DFT results

We ran MACE-MPA-0 (machine-learned potential) on tetragonal HfZr2S6 (I4/mmm) and found that its formation energy is -1.28 eV/atom.

When BaCaNb2O6 (P4/mmm) is calculated with DFT (PBE), the density of states within about 0.2 eV of the Fermi level is 0.256 states/eV per atom.

We ran PET-OMAD-S (machine-learned potential) on orthorhombic ScTaGa2 (Pmm2) and found that its volume is 17.7 Å³/atom.

When monoclinic In2Al4PAs5 (Cm) is calculated with GW (G0W0 from PBE), the computed smallest direct gap is 2.021 eV.

We ran DFT-LDA on WMoO4 (Cm) (remark: doubtful) and found that its mean electron effective mass is 0.61 m_e.

When hexagonal ordered W0.5Mo0.5STe (P-6m2) ((0001) in-plane biaxial strain of +1.6%) is calculated with r2SCAN+rVV10 (remark: without LO-TO splitting), the highest zone-center phonon frequency is 425 cm-1.

We ran PBE+U on Ba2CoMnO5 (Ima2) and found that its lattice constant a is 5.683 Å, its lattice constant b is 5.719 Å and its lattice constant c is 16.43 Å.

When rhombohedral ZnSiN2 (R3m) (uniaxial ε_[11-20] = -2.25%, ε_⊥ = 0) is calculated with HSE06@PBE, the computed band gap is 2.26 eV.

We ran DFT (PBE) on shandite-type Ni3Sn2S2 (R-3m) (pressurized to 15 GPa) and found that its density of states within about 0.2 eV of the Fermi level is 0.445 states/eV per atom.

When tetragonal Pb2CoZnSe4 (P4/mmm) is calculated with PBE+U (remark: doubtful), the largest spin moment on one atom is 1.420 μB.

We ran LAK on Sr2Zn4TlIn (R-3m) and found that its density of states within about 0.2 eV of the Fermi level is 0.293 states/eV per atom.

We ran SevenNet-l3i5+D3(BJ) (machine-learned potential) on monoclinic AuAsP2Se7 (C2) and found that its volume is 24.7 Å³/atom.

When hexagonal NbWS2Se2 (P-6m2) (ε_[0001] = +3%, uniaxial) is calculated with PBE+D3(BJ), the volume is 19.7 Å³/atom.

When monoclinic ordered W0.75Mo0.25S0.5Te1.5 (Pm) is calculated with PBE+D3(BJ), the computed band gap is 0.00 eV.

We ran DFT (PBEsol) on tetragonal Mn2CoNi2 (I4mm) (remark: doubtful) and found that its volume is 10.3 Å³/atom.

We ran PBE+D3(BJ) on hexagonal ordered W0.5Mo0.5S2 (P-6m2) ((0001) in-plane biaxial strain of +2.4%) and found that its mean electron effective mass is 0.61 m_e.

When C15 ZrCr2 (Fd-3m) is calculated with DFT (PBEsol), the density of states within about 0.2 eV of the Fermi level is 0.655 states/eV per atom.

When a sheet of MoS2 (strained -1.6% along both in-plane axes) is calculated with HSE06@PBE, the computed band gap is 2.37 eV.

When tetragonal ordered Mg0.5Zn0.5O (P-4m2) ((001) in-plane biaxial strain of +1%) is calculated with SevenNet-l3i5 (machine-learned potential), the volume is 12.4 Å³/atom.

When orthorhombic ordered In1.5Al0.5NSb (Pmm2) is calculated with DFT (PBEsol), the volume is 21.9 Å³/atom.

When monoclinic ordered Cs0.5Rb1.5Se3 (Cm) is calculated with revPBE, the mean electron effective mass is 0.50 m_e.

Measurements on Ba2BiTaO6 (R-3) find a band gap of 3.2 eV (film, 40 nm, optical absorption). We ran DFT (PBE) on Ba2BiTaO6 (R-3) (+2% biaxial strain in the (0001) plane) and found that its computed band gap is 2.51 eV.

We ran hybrid DFT (HSE06) on tetragonal ordered Hf0.25Zr0.5Ti0.25O2 (I-4) and found that its computed band gap is 5.07 eV.

When Ba2TiSnO6 (P4/mmm) is calculated with DFT (PBE), the volume is 13.9 Å³/atom.

When trigonal NbSiC2 (P3m1) (uniaxial ε_[1-100] = +1.5%, ε_⊥ = 0) is calculated with DFT (PBEsol), the mean distance to the nearest neighbour is 1.969 Å, the shortest distance from Nb to its first shell of neighbours is 2.020 Å and the longest distance from Nb to its first shell of neighbours is 2.177 Å.

We ran DFT (r2SCAN) on rhombohedral PbSnSbCl (R3m) ((0001) in-plane biaxial strain of -1%) and found that its volume is 31.3 Å³/atom.

When MgCd4ZnS6 (P3m1) (-1.2% biaxial strain in the (10-10) plane) is calculated with GLLB-SC, the hole mass (harmonic mean over directions) is 0.581 m_e.

When monoclinic Pt3NiGeSi3 (Pm) is calculated with DFT (PBEsol), the formation energy is -0.65 eV/atom.

We ran rev-vdW-DF2 on hexagonal Ge2Sb2Te5 (ε_[1-100] = -1%, uniaxial) and found that its mean transverse strain is 0.304 %.

We ran PW91 on tetragonal PtIrGeSi (P4mm) and found that its density of states within about 0.2 eV of the Fermi level is 0.380 states/eV per atom and its mean Fermi velocity is 5.279 10⁵ m/s.

When CsKTeCl6 (F-43m) (+3% biaxial strain in the (111) plane) is calculated with vdW-DF-C09, the mean electron effective mass is 0.54 m_e.

We ran HSE06@PBE on hexagonal YAlO3 (P63/mmc) and found that its computed band gap is 5.42 eV.